formula, space group, case, method, remark, result, experiment
ReSTe, I-4m2, "neutral Te interstitial, 24-atom cell", HSEsol, -, calculated widest DOS gap near the Fermi level EF 0.482 eV; calculated energy gap between occupied and unoccupied states 0.482 eV, -
LiYNCl, R3m, -, DFT-PBEsol, -, calculated widest DOS gap near the Fermi level EF 3.415 eV; calculated energy gap between occupied and unoccupied states 3.415 eV, -
GaAlAsSb, R3m, under +0.8% of biaxial strain in the (0001) plane (on the ordered crystal's own axes), PBE0, -, calculated widest DOS gap near the Fermi level EF 1.664 eV; calculated energy gap between occupied and unoccupied states 1.664 eV, -
BaAlSiH, P3m1, "Zn(Al) center, at a (0001) biaxial strain of +0.5% (ordered structure's axes), site fraction 1/9", DFT-PBE, -, calculated widest DOS gap near the Fermi level EF 0.717 eV; calculated energy gap between occupied and unoccupied states 0.000 eV, -
GaAlO3, R-3, "Pb(Al) center, 1-in-8 replacement", DFT-PBE, -, calculated widest DOS gap near the Fermi level EF 1.657 eV; calculated energy gap between occupied and unoccupied states 0.000 eV, "GaAlO3 (alloy, R-3c): band gap = 6.45 eV (film, XPS energy-loss onset)"
LiBSiO4, I-4, "Sn(B) center, 1-in-5 replacement", DFT-PBEsol, -, calculated widest DOS gap near the Fermi level EF 3.123 eV; calculated energy gap between occupied and unoccupied states 0.104 eV, -
Ge3Si3N8, P-6, "O substituting for N (next to 3 Ge), 12.5% O", DFT-PBE, -, calculated widest DOS gap near the Fermi level EF 2.072 eV; calculated energy gap between occupied and unoccupied states 0.000 eV, -
Ge5Si, Cm, "V(Ge)^× center (next to 4 Ge), 30-atom supercell", GFN1-xTB (tight binding), -, calculated widest DOS gap near the Fermi level EF 0.234 eV; calculated energy gap between occupied and unoccupied states 0.000 eV, -
CdCl2, -, "Sb(Cd) center in a sheet, 14.3% Sb doping", DFT-PBEsol, -, calculated widest DOS gap near the Fermi level EF 3.032 eV; calculated energy gap between occupied and unoccupied states 0.569 eV, -
Ga2Al3P2As3, Cm, "S(P) center (next to 3 Al and 1 Ga), 12.5% S doping", DFT (LDA), -, calculated widest DOS gap near the Fermi level EF 1.285 eV; calculated energy gap between occupied and unoccupied states 0.000 eV, -
ZnGeN2, R-3m, "V(N)^× center, 28-atom supercell", PBEsol+D3, -, calculated widest DOS gap near the Fermi level EF 0.716 eV; calculated energy gap between occupied and unoccupied states 0.000 eV, "undoped ZnGeN2 (Pna21): band gap = 3.2 eV (powder, diffuse reflectance at room temperature)"
CuPt-ordered Ga0.5Al0.5As, -, -, SCAN, -, calculated widest DOS gap near the Fermi level EF 1.203 eV; calculated energy gap between occupied and unoccupied states 1.203 eV, -
LuNbO4, P2/c, "V(Nb)^× center, 24-atom supercell", DFT-r2SCAN, -, calculated widest DOS gap near the Fermi level EF 1.937 eV; calculated energy gap between occupied and unoccupied states 0.092 eV, -
K2CuAs, Cmcm, "V(As)^× center, 32-atom supercell", rSCAN, -, calculated widest DOS gap near the Fermi level EF 0.743 eV; calculated energy gap between occupied and unoccupied states 0.053 eV, -
GaBP2, R3m, "Cu(i)^× center, 28-atom supercell under +1% (0001) biaxial strain ({111} of the parent cubic lattice)", DFT-r2SCAN, doubtful, calculated widest DOS gap near the Fermi level EF 0.352 eV, -
PbHg2Zn3Se6, Cm, "As substituting for Se (site 6 of 6), 5.56% As", DFT-PBE, -, calculated widest DOS gap near the Fermi level EF 0.967 eV; calculated energy gap between occupied and unoccupied states 0.000 eV, -